Computed values

crystal  space group  case  lab value  method  theoretical smallest direct gap [eV]
trigonal GeBi4Te7  P-3m1  +2% biaxial strain parallel to (0001)  unstrained GeBi4Te7 (P-3m1): band gap = 0.21 eV (powder, temperature dependence of resistivity in the intrinsic region)  LDA  0.240
rhombohedral In2SeS  R3m  -  -  LDA  0.248
monoclinic zinc tin trioxide  C2/m  -  ZnSnO3 (R-3): optical gap = 3.7 eV (at an unstated temperature, by optical absorption)  LDA  0.595
A-type yttrium sesquioxide  -  under 5 GPa  Y2O3 (cubic, Ia-3) at ambient pressure: band gap = 5.6 eV  PBE0  6.872
monoclinic titanium orthosilicate  P21/c  -  -  PBE  1.480
Na3CuO3  P42/mnm  +1.5% biaxial strain in the (110) plane  -  B3LYP  3.001
orthorhombic MgZnO2  Pmn21  +1% biaxial strain parallel to (001)  MgZnO2 (alloy, P63mc): band gap = 4.5 eV (film)  GW (G0W0 from PBE)  3.381
orthorhombic BaSrCa2Sn2  Pmn21  sheared by +3.6% between the [001] and [100] axes  -  HSE06@PBE  0.626
cubic dipotassium sodium aluminum hexafluoride  Fm-3m  +1.5% biaxial strain parallel to (111)  -  PBE+D3  6.748
monoclinic In2Ga3AlP6  Cm  -  -  PBEsol  1.104
KCd4P3  R-3m  -  -  r²SCAN  0.338
rhombohedral bismuth scandium oxide  R3m  constrained to the BiRuO3 lattice  -  LDA+U  3.036
trigonal InGaAlN3  P3m1  -  -  PBE+D3  0.669
trigonal elemental selenium  -  -  smallest direct gap = 1.95 eV (at an unstated temperature)  HSE06@PBE  1.081
3C-carborundum  -  -1.5% strain along the [001] axis, no transverse cell relaxation  unstrained SiC (cubic, F-43m): smallest direct gap = 6.0 eV (300 K)  HSE06@PBE  5.747
GeSn3O4  -  sheet  -  HSE06  3.603
hexagonal tungsten(IV) sulfide  P63/mmc  -  smallest direct gap = 1.97 eV (roughly, as the A exciton's energy, at an unstated temperature, by spectroscopic ellipsometry, on exfoliated multilayer flakes)  GLLB-SC  2.179
monoclinic Ba2YCu5S6  C2/m  -1.5% biaxial strain parallel to (100)  -  PBEsol  1.025
rhombohedral MgPbZn4S6  R3m  -  -  r²SCAN  1.474
gallium monoarsenide  -  -  band gap = 1.42 eV (sphalerite, 298 K)  B3LYP  1.591
orthorhombic Pb2SbTaO6  Amm2  -  -  HSE06@PBE  1.797
ZrSSe  -  2D form  -  HSE06  2.081
Na3SbS4  I-43m  +4.5% shear strain between [001] and [110]  -  PBEsol  1.822
triclinic In2PO5  P-1  -  -  HSE06@PBE  3.571